DFT results

- cubic GaP, (110) facet, 11.5-Å-thick slab: PBE+D4 CBM depth below vacuum 4.20 eV [measured: electron affinity = 3.74 eV ((110) face, photoemission ionisation energy less the band gap)]